compound & symmetry & system & experimental value & functional & remark & result \\
\hline
Mn2Al2PbSi & P4mm & no spin & - & LDA & - & volume 15 Å³ per atom \\
Pb$_2$ZrTiO$_6$ & I4mm & +1.5% biaxial strain in the (001) plane & - & GGA-PBEsol & - & volume 14 Å³ per atom \\
Mg$_3$ZnO$_4$ & Cmmm & - & - & RPBE+D3 & - & energy relative to the R-3m structure -1.27 meV/atom \\
CaMg$_2$Sb$_2$ & P-3m1 & - & volume 28.51 Å³/atom (diffraction) & MS2 & - & volume 28 Å³ per atom \\
Ta3NbN4 & C2 & +3.38% shear strain between [010] and [100] & - & GW (G₀W₀@PBE) & - & calculated smallest direct gap 0.988 eV \\
Sc$_2$GeSiO$_7$ & Cm & - & - & GGA-PBEsol & - & volume 12 Å³ per atom \\
Cd$_2$SSe & R3m & +3% biaxial strain in the (0001) plane & - & HSE06@PBE & - & calculated smallest direct gap 1.465 eV \\
YMnSi & P4/nmm & - & - & GGA-PBEsol & - & density of states within about 0.2 eV of the Fermi level 0.807 states/eV per atom; spin polarisation near the Fermi level -38.84 %; largest spin moment on one atom 1.945 μB \\
Nd$_2$ZnTiO$_6$ & P4/mmm & at 10 GPa & - & GGA-PBEsol & - & spin polarisation near the Fermi level 96.93 %; largest spin moment on one atom 2.966 μB \\
Zr$_4$WSi$_5$ & R-3m & at 6 GPa & - & PW91 & - & density of states within about 0.2 eV of the Fermi level 0.374 states/eV per atom \\
Cu$_6$SnGe & Pmm2 & -0.8% uniaxial strain along [010] & - & GGA-PBE & - & lattice constant a 4.293 Å; lattice constant b 5.494 Å; lattice constant c 4.689 Å; density 8.598 g/cm³; mean distance to the nearest neighbour 2.628 Å; shortest distance from Ge to its first shell of neighbours 2.636 Å \\
Mo3Cr3Ge2 & R32 & - & - & GGA-PBEsol & - & density 9.202 g/cm³; mean distance to the nearest neighbour 2.426 Å; lattice constant a 6.707 Å; lattice constant c 8.187 Å; mean distance from the Ge site to its 12 nearest neighbours 2.649 Å \\
TiPd$_4$AlI$_2$ & Imm2 & -1.2% biaxial strain in the (001) plane & - & PBE+D3(BJ) & - & lattice constant a 3.806 Å; lattice constant b 4.004 Å; lattice constant c 20.86 Å; density 7.882 g/cm³; mean distance to the nearest neighbour 2.658 Å; shortest distance from Pd to its first shell of neighbours 2.526 Å \\
Cu$_4$GeSiO$_8$ & I-4 & - & - & GGA-PBEsol & - & calculated band gap 0.0 eV \\
In$_3$GaSe$_4$ & Cmmm & - & - & GGA-PBEsol & - & lowest optical phonon at the zone centre (negative if imaginary) 48.63 cm⁻¹ \\
GaAl$_2$N$_3$ & Cm & -2.4% uniaxial strain along [100] & - & SevenNet-l3i5 (machine-learned potential) & - & volume 11 Å³ per atom \\
Sb2O3 & Fd-3m & +0.5% biaxial strain in the (001) plane & unstrained Sb2O3 (Fd-3m): optical gap 4.0 eV (roughly, for indirect transitions, at an unstated temperature, by optical measurements) & LDA & - & calculated band gap 3.2 eV \\
NbMoSe$_2$Te$_2$ & P3m1 & - & - & PBE+D3(BJ) & - & density of states within about 0.2 eV of the Fermi level 0.587 states/eV per atom \\
ThCoGa4 & Cmcm & -3% uniaxial strain along [001] & - & GGA-PBEsol & - & energy relative to the unstrained cell 5.563 meV/atom; uniaxial stress, positive in tension -3.679 GPa \\
TaIrAl2 & I-4m2 & -1.2% uniaxial strain along [110] & - & GGA-PBEsol & - & lattice constant a 3.843 Å; lattice constant c 8.139 Å; density 11.80 g/cm³; mean distance to the nearest neighbour 2.700 Å; shortest distance from Al to its first shell of neighbours 2.700 Å; longest distance from Al to its first shell of neighbours 2.799 Å \\
HfTiO$_4$ & P2$_1$ & +3% uniaxial strain along [001] & - & PBE0 & - & calculated smallest direct gap 4.977 eV \\
CoPtNi6Si8 & Pm & at 10 GPa & - & GGA-PBEsol & - & volume 12 Å³ per atom \\
GaSb & Fm-3m & - & GaSb (cubic, F-43m): formation enthalpy -42 kJ/mol & PET-OMat-S (machine-learned potential) & - & formation energy 0.1 eV per atom \\
YScB2S6 & R-3 & - & - & PET-OMat-S+D3(BJ) (machine-learned potential) & - & bulk modulus 74 GPa \\
zinc-blende CdTe & F-43m & -0.5% uniaxial strain along [001] & unstrained CdTe (F-43m): volume 34.01 Å³/atom (diffraction) & PET-OMAD-S (machine-learned potential) & - & volume 34 Å³ per atom \\
Nb$_2$VN$_3$ & Cm & +3% uniaxial strain along [001], other dimensions held & - & CHGNet 0.3.0 (machine-learned potential) & - & energy relative to the unstrained cell 7.770 meV/atom; uniaxial stress, positive in tension 7.834 GPa \\
Ta$_2$WMoSi$_8$ & Cmm2 & -1% biaxial strain in the (100) plane & - & revPBE & - & calculated band gap 0.0 eV \\
Co$_3$NiSi$_8$ & Cmmm & - & - & GGA-PBE & doubtful: it includes the strain energy of another functional's geometry & formation energy -0.4 eV per atom \\
In4PAs2Sb & Amm2 & - & - & GGA-PBE & - & volume 30 Å³ per atom \\
TaNb$_5$Mo$_6$Al$_4$ & C2 & - & - & SevenNet-l3i5 (machine-learned potential) & without LO-TO splitting & highest zone-center phonon frequency 328 cm⁻¹ \\
B2 NiAl & - & at 1.5 GPa & - & r²SCAN & - & density of states within about 0.2 eV of the Fermi level 0.403 states/eV per atom; mean Fermi velocity 7.132 10⁵ m/s \\
Cs$_4$TiSnCl$_{12}$ & P4/mmm & - & - & GGA-PBE & - & volume 34 Å³ per atom \\